{"formula": "HfWSn", "sg": "I4/mmm, #139", "xc": "BLYP", "N(E) within ~0.2 eV of E_F [states/eV per atom]": 0.757}
{"formula": "rammelsbergite (NiAs2)", "sg": "Pnnm", "xc": "LDA", "N(E) within ~0.2 eV of E_F [states/eV per atom]": 0.403}
{"formula": "NbSn2", "sg": "I4/mmm", "xc": "GGA-PBEsol", "N(E) within ~0.2 eV of E_F [states/eV per atom]": 0.383, "Fermi-surface average of v_F [10⁵ m/s]": 5.880, "direction-averaged Drude plasma frequency [eV]": 4.364, "ħω_p,ab [eV]": 4.716, "c-axis Drude plasma frequency [eV]": 3.557, "directionally averaged resistivity–mean free path product [10⁻¹⁶ Ω m²]": 17.11}
{"formula": "ZnLi3", "sg": "Pm-3m, #221", "xc": "r²SCAN", "N(E) within ~0.2 eV of E_F [states/eV per atom]": 0.379, "Fermi-surface average of v_F [10⁵ m/s]": 8.328}
{"formula": "SrMg6In2", "sg": "P4/mmm, #123", "xc": "PBEsol+SOC", "N(E) within ~0.2 eV of E_F [states/eV per atom]": 0.406}
{"formula": "PtAu3", "sg": "C2/m", "xc": "HSE", "N(E) within ~0.2 eV of E_F [states/eV per atom]": 0.291, "Fermi-surface average of v_F [10⁵ m/s]": 9.750}
{"formula": "Ca2RhNiZn", "sg": "Imm2, #44", "xc": "HSE", "N(E) within ~0.2 eV of E_F [states/eV per atom]": 0.321}
{"formula": "CuIn", "sg": "P-1, #2", "case": "in the unit cell of AuIn", "xc": "HSE", "N(E) within ~0.2 eV of E_F [states/eV per atom]": 0.294, "Fermi-surface average of v_F [10⁵ m/s]": 10.74}
{"formula": "SrCu3Ag2", "sg": "P6/mmm", "xc": "GGA-PBEsol", "remark": "doubtful", "N(E) within ~0.2 eV of E_F [states/eV per atom]": 0.457}
{"formula": "Ti2IrCu5", "sg": "C222, #21", "xc": "rSCAN", "N(E) within ~0.2 eV of E_F [states/eV per atom]": 0.492}
{"formula": "MgScCu2", "sg": "Fm-3m, #225", "case": "(111) in-plane biaxial strain of +1%", "xc": "OFR2", "N(E) within ~0.2 eV of E_F [states/eV per atom]": 0.655, "Fermi-surface average of v_F [10⁵ m/s]": 5.127, "elastic strain energy [meV atom⁻¹]": 1.339, "average in-plane stress (tensile positive) [GPa]": 1.823}
{"formula": "Zr2Ti2GeSi", "sg": "P4mm, #99", "case": "(001) in-plane biaxial strain of -1%", "xc": "AM05", "N(E) within ~0.2 eV of E_F [states/eV per atom]": 0.832, "elastic strain energy [meV atom⁻¹]": 3.076, "average in-plane stress (tensile positive) [GPa]": -2.929}
{"formula": "Ti6C", "sg": "P-31m, #162", "case": "in the unit cell of Ti6N", "xc": "GGA-PBEsol", "N(E) within ~0.2 eV of E_F [states/eV per atom]": 0.928}
{"formula": "ZnRh2", "sg": "Fd-3m, #227", "case": "in the unit cell of MgRh2", "xc": "WC", "remark": "doubtful", "N(E) within ~0.2 eV of E_F [states/eV per atom]": 1.223}
{"formula": "L21 NbCo2Al", "case": "under +1.5% shear between [001] and [110]", "xc": "LDA", "N(E) within ~0.2 eV of E_F [states/eV per atom]": 0.734, "Fermi-surface average of v_F [10⁵ m/s]": 2.244, "spin polarization near E_F [%]": 2.77, "highest spin magnetic moment among all atomic sites [Bohr magnetons]": 0.849, "experiment": "unstrained NbCo2Al (Fm-3m): ordered moment = 0.67 μB (for Co)"}
{"formula": "Pd2CuIn", "sg": "I4/mmm, #139", "xc": "N12", "N(E) within ~0.2 eV of E_F [states/eV per atom]": 0.246, "Fermi-surface average of v_F [10⁵ m/s]": 10.24, "direction-averaged Drude plasma frequency [eV]": 6.906, "ħω_p,ab [eV]": 6.068, "c-axis Drude plasma frequency [eV]": 8.332, "directionally averaged resistivity–mean free path product [10⁻¹⁶ Ω m²]": 11.12}
{"formula": "NbMn", "sg": "Pm-3m", "xc": "AM05", "N(E) within ~0.2 eV of E_F [states/eV per atom]": 0.346, "Fermi-surface average of v_F [10⁵ m/s]": 6.142}
{"formula": "Pt2Ni2CuRu3", "sg": "Fmmm, #69", "case": "ε_biax = +2% in the (001) plane, all other strains zero", "xc": "HSE", "N(E) within ~0.2 eV of E_F [states/eV per atom]": 0.824, "elastic strain energy [meV atom⁻¹]": 17.85, "average in-plane stress (tensile positive) [GPa]": 10.45}
{"formula": "MgYZn2Hg", "sg": "I-4m2, #119", "xc": "GGA-PBEsol", "N(E) within ~0.2 eV of E_F [states/eV per atom]": 0.571}
{"formula": "NiCuTe", "sg": "F-43m, #216", "case": "(001) in-plane biaxial strain of -3%", "xc": "optB86b-vdW", "N(E) within ~0.2 eV of E_F [states/eV per atom]": 0.516, "Fermi-surface average of v_F [10⁵ m/s]": 5.655, "elastic strain energy [meV atom⁻¹]": 7.708, "average in-plane stress (tensile positive) [GPa]": -2.097}
{"formula": "diniobium nitride", "sg": "R-3m, #166", "case": "at 8 gigapascals", "xc": "PBEsol+SOC", "N(E) within ~0.2 eV of E_F [states/eV per atom]": 0.732, "Fermi-surface average of v_F [10⁵ m/s]": 4.017}
{"formula": "CaGeO", "sg": "P4/nmm", "case": "on the lattice of CaGeN", "xc": "LDA", "N(E) within ~0.2 eV of E_F [states/eV per atom]": 0.263}
{"formula": "Zr2CAs", "sg": "P63/mmc", "xc": "GGA-PBEsol", "N(E) within ~0.2 eV of E_F [states/eV per atom]": 0.635, "VRH shear modulus G [GPa]": 83.26, "modulus of elasticity (Hill average) [GPa]": 215.0, "elastic modulus C11 [GPa]": 231.6, "elastic modulus C12 [GPa]": 126.0, "elastic modulus C13 [GPa]": 137.6}
{"formula": "CaAg2In", "sg": "Fm-3m, #225", "xc": "LDA+SOC", "N(E) within ~0.2 eV of E_F [states/eV per atom]": 0.436, "Fermi-surface average of v_F [10⁵ m/s]": 7.954}
{"formula": "B2NSb", "sg": "R3m, #160", "xc": "LDA", "N(E) within ~0.2 eV of E_F [states/eV per atom]": 0.149}
{"formula": "La4Pd2Zn2BC", "sg": "I4/mmm", "case": "-2.4% uniaxial strain along [100]", "xc": "HSE", "N(E) within ~0.2 eV of E_F [states/eV per atom]": 0.468, "elastic strain energy [meV atom⁻¹]": 2.102, "uniaxial stress (tension positive) [GPa]": -1.238}
{"formula": "Ba2NiCu", "sg": "R3m, #160", "case": "in the unit cell of Ba2PtCu", "xc": "r²SCAN", "N(E) within ~0.2 eV of E_F [states/eV per atom]": 0.890, "Fermi-surface average of v_F [10⁵ m/s]": 3.249, "direction-averaged Drude plasma frequency [eV]": 3.157, "ħω_p,ab [eV]": 3.250, "c-axis Drude plasma frequency [eV]": 2.962, "directionally averaged resistivity–mean free path product [10⁻¹⁶ Ω m²]": 18.98}
{"formula": "RhPt3", "sg": "Pm-3m, #221", "xc": "vdW-DF", "N(E) within ~0.2 eV of E_F [states/eV per atom]": 2.026}
{"formula": "Nb2VMn3", "sg": "P4/mmm", "case": "+1% biaxial strain in the (110) plane", "xc": "GGA-PBEsol", "N(E) within ~0.2 eV of E_F [states/eV per atom]": 0.380, "elastic strain energy [meV atom⁻¹]": 3.004, "average in-plane stress (tensile positive) [GPa]": 3.604}
{"formula": "Pd5SnGe", "sg": "P4/mmm, #123", "xc": "LDA", "N(E) within ~0.2 eV of E_F [states/eV per atom]": 0.169}
{"formula": "MgPt2In", "sg": "I4/mmm, #139", "case": "ε_biax = +3% in the (001) plane, all other strains zero", "xc": "r2SCAN-L", "N(E) within ~0.2 eV of E_F [states/eV per atom]": 0.443, "Fermi-surface average of v_F [10⁵ m/s]": 6.788, "elastic strain energy [meV atom⁻¹]": 26.13, "average in-plane stress (tensile positive) [GPa]": 7.454}
{"formula": "InGa4Bi5", "sg": "I-4m2, #119", "xc": "LDA (VWN)", "N(E) within ~0.2 eV of E_F [states/eV per atom]": 0.145}